Compound	Space group	Case	Functional	Result	experimental value
Al5Sb3Se3	Pmm2, no. 25	uniaxial strain ∥ [010]: +2.4%	DFT-HSE06	calculated smallest valence-to-conduction band gap at the same k-point 1.461 eV; harmonic mean of the directional hole effective masses 0.283 m_e; strain-induced change in total energy 3.541 meV atom⁻¹; σ (uniaxial, tension positive) 1.675 GPa	-
Zn2Sc2S2Se3	P-3m1, no. 164	-	r2SCANh	calculated smallest valence-to-conduction band gap at the same k-point 1.546 eV	-
RbK4AuAs2	R-3m, no. 166	-	DFT-HSE06	calculated smallest valence-to-conduction band gap at the same k-point 1.623 eV	-
InPbI3	Cmcm	-	DFT (LDA)	calculated smallest valence-to-conduction band gap at the same k-point 1.839 eV	-
ZrO2 (zirconia)	Pnma, no. 62	-	DFT-HSE06	calculated smallest valence-to-conduction band gap at the same k-point 5.998 eV	ZrO2 (monoclinic, P21/c): smallest direct gap 5.3 eV (electron energy loss spectroscopy)
C14H4S12	P-1, no. 2	-	M06-HF	calculated smallest valence-to-conduction band gap at the same k-point 7.112 eV	-
BeCu2GeS4	I-4, no. 82	(001)-plane biaxial strain: -1.5%	GW (G0W0@r2SCAN)	calculated smallest valence-to-conduction band gap at the same k-point 2.193 eV; median optical transition energy E_med 6.361 eV	-
La4Al3InO12	P-1, no. 2	-	r2SCANh	calculated smallest valence-to-conduction band gap at the same k-point 5.698 eV	-